First-principles data

Formula & Space group & Case & Method & Remark & Result & lab value \\
\hline
V$_{3}$Ti$_{3}$GeSi$_{2}$ & P$\bar{6}$, No. 174 & - & SevenNet-0 (machine-learned potential) & - & ΔH$_{f}$ -0.64 eV atom⁻¹ & - \\
TiRhAl2 & Pmc21 & - & vdW-DF-C09 & - & calculated band gap 0.00 eV & - \\
ZrMoN2 & P4/mmm & - & RPBE & doubtful: it includes the strain energy of another functional's geometry & ΔH$_{f}$ -0.91 eV atom⁻¹ & - \\
MnN & I$\bar{4}$m2, No. 119 & - & PBE & - & mean density of states in a window of roughly ±0.4 eV centred on E$_{F}$ 0.880 states/eV per atom; maximum spin magnetic moment on a single atom 1.572 μ_B & MnN (theta-MnN, tetragonally distorted NaCl type, I4/mmm): ordered moment = 3.3 μB (for Mn, 300 K, neutron powder diffraction) \\
Zr$_{2}$PbBaO$_{6}$ & Pmm2, No. 25 & - & PBEsol & doubtful & hole effective mass m$_{h}$* harmonically averaged over directions 1.652 m0 & - \\
Cr$_{3}$TaSi$_{4}$ & R3, No. 146 & - & PBE & doubtful: it includes the strain energy of another functional's geometry & ΔH$_{f}$ -0.25 eV atom⁻¹ & - \\
cubic perovskite TiPbO$_{3}$ & - & started as Pmmm & LDA & doubtful: it includes the strain energy of another functional's geometry & ΔE relative to P4mm 11.52 meV/atom & - \\
Al$_{6}$Cu$_{2}$Ir & P2/m, No. 10 & at 8 GPa & PBEsol & - & mean density of states in a window of roughly ±0.2 eV centred on E$_{F}$ 0.310 states/eV per atom & - \\